Simulation summary

- HfIr2Ga [I4/mmm]: MACE-MPA-0 (machine-learned potential) bulk modulus 223 GPa
- MgZn2CdS2Se2 [Pm]: DFT-r2SCAN (remark: doubtful: a label or description may not fit the structure that was computed) lattice constant a 7.030 Å, lattice constant c 7.031 Å
- V2TaSi2 [P4/mbm]: rSCAN (remark: doubtful: the average over energy may be far from the value at the Fermi level itself, and can even change the other way) density of states within about 0.2 eV of the Fermi level 0.702 states/eV per atom
- YNbO4 (yttrium orthoniobate) [C2/m]: MACE-MPA-0 (machine-learned potential) volume 15.9 Å³/atom; vs expt.: YNbO4 (C2/c): volume = 12.22 Å³/atom (diffraction)
- Ga7P6As [R3m]: DFT-PBEsol elastic constant C13 38.81 GPa, elastic constant C33 170.1 GPa, elastic constant C44 45.73 GPa, Poisson's ratio (Hill average) 0.241, Vickers hardness (empirical estimate) 7.783 GPa, longitudinal speed of sound in a polycrystal 5.902 km/s
- CuAgCoBr4 [I-4], ε_[110] = -1.5%, uniaxial: DFT-HSE06 lattice constant c 11.18 Å, density 4.455 g/cm³, mean distance to the nearest neighbour 2.478 Å, shortest distance from Ag to its first shell of neighbours 2.718 Å, longest distance from Ag to its first shell of neighbours 2.719 Å
- CaAgBi [P63mc]: HISS volume 26.8 Å³/atom
- CaRu2S4O2 [C2]: DFT-HSE06 calculated band gap 0.00 eV
- CaAu2GaAl [I-4m2], on the lattice of CaZn2GaAl: DFT-PBEsol resistivity from phonons at 300 K (in the basal plane) 14.36 μΩ cm, resistivity from phonons at 300 K (along c) 22.03 μΩ cm, electron-phonon coupling constant λ 0.651, electrons' mean free path at 300 K 6.617 nm
- BaAgO4 [P-1]: DFT-HSE06 density 5.349 g/cm³, mean distance to the nearest neighbour 1.839 Å, lattice constant a 4.792 Å, lattice constant b 6.178 Å, lattice constant c 6.642 Å, mean distance from Ag to its 4 nearest neighbours 2.007 Å
- PbZnSe2 [R3m]: B1WC calculated band gap 1.35 eV
- TiNb2C2 [Immm]: MACE-MPA-0 (machine-learned potential) energy of formation -0.64 eV/atom
- WZrS2Se2 [P3m1], under biaxial strain of +1.6% in the (0001) plane: rVV10 density of states within about 0.2 eV of the Fermi level 0.350 states/eV per atom, energy relative to the unstrained cell 6.656 meV/atom, mean in-plane stress, positive in tension 2.927 GPa
- SnSe2 (tin(IV) selenide) [P63/mmc]: DFT-r2SCAN reflectance at 589 nm 35.60 %, refractive index at 589 nm 2.735, refractive index at 193 nm 1.161, extinction coefficient at 193 nm 2.820; vs expt.: SnSe2 (P-3m1): refractive index = 2.88 (at 589 nm, least principal value)
- Fr2CuAgTiS4 [C222]: DFT-HSE06 calculated band gap 2.54 eV
- AuZn2Al6 [P-62m], on the lattice of NiZn2Al6: HISS density of states within about 0.2 eV of the Fermi level 0.211 states/eV per atom